DFT results

Mo2OsTe4 (space group P-1, no. 2) | GGA-PBEsol (remark: doubtful: the gap is so narrow that the bands may be inverted) | hole mass (harmonic mean over directions) 0.563 m_e
ordered Cd0.5Zn0.5Se0.75Te0.25(11-20) (space group R3m, no. 160), 8.4 Å thick film | GGA-PBEsol | surface energy 0.31 J/m2
LaSc3N2O3 (space group Cm, no. 8) | MACE-MPA-0+D3(BJ) (machine-learned potential) | formation energy -2.71 eV/atom
φ-Mn3Al10, rhenium on the manganese site, 1/6 substitution | AM05 (remark: doubtful: it includes the strain energy of another functional's geometry) | substitution energy 0.18 eV
Ba3SiO (space group I4/mcm) | HSE | calculated band gap 0.38 eV [measured: Ba3SiO (orthorhombic inverse perovskite, Pnma): band gap = 0.62 eV (ceramic, 300 K, diffuse reflectance)]
Ba5V5O14 (space group P-3m1, no. 164), bromine on the vanadium site (site 1 of 3), 1/5 substitution | GGA-PBEsol | density of states within about 0.4 eV of the Fermi level 0.389 states/eV per atom | spin polarisation near the Fermi level 33.24 % | net spin moment of the cell 0.994 μB | largest spin moment on one atom 0.229 μB
Mg2BiPO6 (space group Cmcm, no. 63), germanium on the phosphorus site, 1/4 substitution | GGA-PBEsol | net spin moment of the cell 1 μB | largest spin moment on one atom 0.426 μB
NiO (space group R-3m), Sc substituting for Ni, 1 in 14 | GGA-PBEsol | lattice constant a 2.939 Å | lattice constant c 7.158 Å | mean distance from the doped site to its 6 nearest neighbours 2.114 Å | change in volume per atom 2.104 %